First-principles data

## Ga4PAsSb2 [Cm], +0.8% biaxial strain in the (001) plane
PW91 results
V/N: 26.1 Å3/atom

## trigonal ordered Cd0.5Hg0.5Se0.5Te0.5 [P3m1, trigonal]
Stillinger-Weber (force field) results
elastic stiffness c44: 17.94 GPa
Poisson's ratio (Voigt–Reuss–Hill average): 0.315
polycrystalline longitudinal sound velocity: 3.236 km s⁻¹
S-wave velocity of the polycrystalline material: 1.683 km s⁻¹
Debye temperature (elastic): 178.9 K

## orthorhombic PbCsBr3
PBEsol results
remark: without LO-TO splitting
maximum zone-center phonon frequency (no LO-TO splitting): 145 cm-1

## Ge7Si [P3m1]
GFN1-xTB (tight binding) results
lowest zone-centre optic mode frequency (negative when imaginary): 41.96 cm-1

## LuTiNbAl [Pmm2]
PET-MAD-S 1.6 (machine-learned potential) results
formation energy per atom: -0.04 eV atom⁻¹

## rhombohedral MnTe [R-3m, rhombohedral]
vdW-DF-cx results
net magnetic moment μ: 0.00 μ_B/atom

## BaSrTi2O6 [P4/mmm]
PBE results
lattice parameter along the a axis: 3.988 Å
lattice parameter c: 7.972 Å
density: 5.456 g/cm^3
avg. NN distance rNN: 2.146 Å
shortest O–X distance (X in the first shell): 1.951 Å
longest O bond length in the first coordination shell: 2.035 Å

## tetragonal Mg2CaLi [P4/mmm, tetragonal]
PBE+D3(BJ) results
V/N: 24.3 Å3/atom

## SiO2 [C2221], -1% biaxial strain in the (001) plane
non-SCC DFTB (tight binding) results
E_strain: 0.628 meV atom⁻¹
average in-plane stress (tensile positive): -0.720 GPa

## MoGe [P213], on the lattice of RuGe
PBE results
lowest zone-centre optic mode frequency (negative when imaginary): 121.1 cm-1

## hexagonal MoW2TaS8 [P-6m2, hexagonal], biaxial ε∥ = +1%, (0001) plane
r²SCAN+rVV10 results
DOS within ~0.4 eV of EF: 0.167 states/eV per atom

## InAlPCl [R3m]
vdW-DF-cx results
V/N: 23.3 Å3/atom

## trigonal Al3B3N4P2 [P3m1, trigonal]
PET-MAD-S 1.6 (machine-learned potential) results
remark: doubtful: it includes the strain energy of another functional's geometry
formation energy per atom: -0.22 eV atom⁻¹

## monoclinic InSbS3 [C2/m, monoclinic]
LDA results
theoretical VBM–CBM gap: 0.00 eV

## hexagonal Pt2Cu3La [P6/mmm, hexagonal], +0.8% [1-100] uniaxial strain
PET-OMat-S (machine-learned potential) results
V/N: 17.2 Å3/atom

## orthorhombic ordered ZnS0.2Se0.6Te0.2 [Imm2, orthorhombic]
RPBE results
theoretical VBM–CBM gap: 0.96 eV

## monoclinic ordered W0.75Mo0.25Ge0.75Si1.25 [Cm, monoclinic], -0.8% [001] uniaxial strain
PBE results
longest W bond length in the first coordination shell: 2.725 Å
mean transverse normal strain: 0.117 %

## B-Nb2O5, -1.5% [100] uniaxial strain
PBEsol results
remark: doubtful
orientationally averaged effective hole mass (harmonic average): 3.270 mₑ

## orthorhombic Co2MoTiSi2 [Pmc2_1, orthorhombic]
PBE results
V/N: 12.7 Å3/atom

## rhombohedral ordered Mg0.5Zn0.5O [R-3m, rhombohedral], -0.5% [11-20] uniaxial strain
PBEsol results
E_strain: 0.216 meV atom⁻¹
uniaxial stress (+ tensile, − compressive): -1.259 GPa

## As3Se2S [P-3m1]
PET-MAD-S 1.6 (machine-learned potential) results
elastic stiffness c44: 31.18 GPa
Poisson's ratio (Voigt–Reuss–Hill average): 0.367
polycrystalline longitudinal sound velocity: 4.234 km s⁻¹
S-wave velocity of the polycrystalline material: 1.941 km s⁻¹
Debye temperature (elastic): 238.0 K

## trigonal ordered InP0.25As0.25Sb0.5 [P3m1, trigonal], biaxial ε∥ = -2.25%, (0001) plane
RPBE results
V/N: 32.2 Å3/atom

## trigonal PtSn4S2Se8 [P3m1, trigonal]
LDA results
remark: doubtful: it includes the strain energy of another functional's geometry
formation energy per atom: -0.35 eV atom⁻¹

## tetragonal TiVCN [P4/mmm, tetragonal], applied [001]–[110] shear of +3.6%
PBE results
theoretical VBM–CBM gap: 0.00 eV

## rhombohedral Bi2S3 [R-3m, rhombohedral], biaxial ε∥ = +0.75%, (0001) plane
PBEsol0 results
theoretical VBM–CBM gap: 1.86 eV
experiment: unstrained Bi2S3 (orthorhombic, Pnma): band gap = 1.3 eV

## trigonal ordered Sn0.25Si0.25Ge0.5 [P3m1, trigonal]
MS2 results
V/N: 24.7 Å3/atom

## orthorhombic CrPtRbF7 [Cmcm, orthorhombic]
PBE+U results
V/N: 15.7 Å3/atom

## Au2HgSiTe4 [I-42m]
r²SCAN results
density: 7.596 g/cm^3
avg. NN distance rNN: 2.644 Å
lattice parameter along the a axis: 6.354 Å
lattice parameter c: 12.27 Å
mean bond length between the Au site and its 4 nearest neighbours: 2.724 Å

## tetragonal Ni2PtCoCu4 [P4mm, tetragonal]
PET-OMat-S (machine-learned potential) results
V/N: 11.9 Å3/atom

## C40 VSi2 [P6222]
LDA results
V/N: 12.3 Å3/atom
experiment: volume = 12.82 Å³/atom (diffraction)

## Mg5Hg2SeTe6 [Imm2]
PET-MAD-S 1.6+D3(BJ) (machine-learned potential) results
lowest zone-centre optic mode frequency (negative when imaginary): 18.32 cm-1

## monoclinic TaScO4 [C2/c, monoclinic]
PBE results
V/N: 11.3 Å3/atom